{"formula": "GeSb₂Te₄", "sg": "#160", "case": "free-standing 2D crystal, 2-layer slab", "xc": "rev-vdW-DF2", "remark": "doubtful", "electron work function [eV]": 4.4}
{"formula": "L12-ordered Fe₃Pt", "xc": "MACE-MPA-0 (machine-learned potential)", "cell volume per atom [Å³ per atom]": 13, "observed": "volume 14.49 Å³/atom (diffraction)"}
{"formula": "B1 AgCl", "xc": "GGA-PBE", "cell volume per atom [Å³ per atom]": 22, "observed": "volume 21.33 Å³/atom (diffraction)"}
{"formula": "C₅NTi₆", "sg": "#12", "case": "(010)-oriented surface, film 9.0 angstroms in thickness", "xc": "r²SCAN", "density of electronic states g(E) within roughly 0.2 eV on either side of the Fermi level [states/eV per atom]": 0.391}
{"formula": "Ag3PS4", "sg": "Pmn21", "xc": "PBE+D3(BJ)", "remark": "doubtful: it includes the strain energy of another functional's geometry", "E_form [eV/atom]": -0.2}
{"formula": "Cu3Sn", "sg": "P63/mmc", "case": "Sb substituting for Sn, 1 in 6", "xc": "r²SCAN", "lattice parameter along the a axis [Å]": 5.537, "c-axis length [Å]": 4.264, "mean dopant–neighbour distance over the 12 closest atoms [Å]": 2.764, "ΔV_atom/V_atom [%]": 0.512}
{"formula": "Rb2CdCl4", "sg": "I4/mmm", "case": "neutral Cd vacancy, 35-atom cell, from the pure elements", "xc": "GGA-PBEsol", "formation energy [eV]": 5.3}
{"formula": "3R-NbS₂", "case": "free-standing 2D crystal, 3-layer slab", "xc": "PBE+D3(BJ)", "electron work function [eV]": 6.1}
{"formula": "B₄Cr", "sg": "#71", "case": "(110)-oriented surface, film 4.8 angstroms in thickness", "xc": "DFT-LDA", "remark": "doubtful", "density of electronic states g(E) within roughly 0.2 eV on either side of the Fermi level [states/eV per atom]": 0.495}
{"formula": "LiMg₇", "sg": "#187", "case": "Zr substituting for Li (Zr_{Li}), dopant: Zr, 11.1%", "xc": "GGA-PBEsol", "density of electronic states g(E) within roughly 0.4 eV on either side of the Fermi level [states/eV per atom]": 0.409}
{"formula": "ordered Sn₀.₅Ge₀.₅O₂", "sg": "#109", "case": "neutral vacant O site (Va_{O}) (next to 1 Ge and 2 Sn), supercell size: 36 atoms, reference: pure elements", "xc": "PBE+D3(BJ)", "remark": "doubtful: it includes the strain energy of another functional's geometry", "formation energy [eV]": 3.6}
{"formula": "ordered In₀.₈Al₀.₂Sb", "sg": "#44", "case": "(100)-oriented surface, film 6.9 angstroms in thickness", "xc": "PET-MAD-S 1.6+D3(BJ) (machine-learned potential)", "surface energy [J m⁻²]": 0.6}